Computed values

* IrPd21Ge8Te6 (Cm): r2SCAN meta-GGA formation energy -0.43 eV per atom
* monoclinic RbGaSe3 (C2/m): r2SCAN+rVV10 formation energy -0.86 eV per atom
* Ca3MgTi2O8 (P21/c): r2SCAN meta-GGA formation energy -3.31 eV per atom
* orthorhombic Nd6GeV5O24 (Imm2): r2SCAN meta-GGA formation energy -3.09 eV per atom
* orthorhombic Mg15TeSe2S12 (Imm2): r2SCAN meta-GGA formation energy -1.57 eV per atom
* Ca3Au2Ga9 (Immm): r2SCAN meta-GGA formation energy -0.50 eV per atom
* cubic Ba2Hf2Si3O12 (P213): r2SCAN meta-GGA formation energy -3.39 eV per atom
* trigonal SiC (silicon carbide) (P-3m1), treated as non-magnetic: r2SCAN meta-GGA formation energy -0.23 eV per atom [experiment: SiC (cubic, beta, F-43m): formation enthalpy = -0.338 eV/atom (298.15 K)]
* orthorhombic Cs2CrO4 (cesium chromate) (Pnma): r2SCANh formation energy -2.07 eV per atom [experiment: formation enthalpy = -1430 kJ/mol, or -2.12 eV/atom (298 K, thermochemical tables)]
* cubic CsInF3 (Fm-3m): r2SCAN+rVV10 formation energy -2.77 eV per atom
* BeSiN2 (Pca21): r2SCAN meta-GGA formation energy -1.36 eV per atom
* orthorhombic RbY(CN2)2 (Pbcn): r2SCAN meta-GGA formation energy -0.88 eV per atom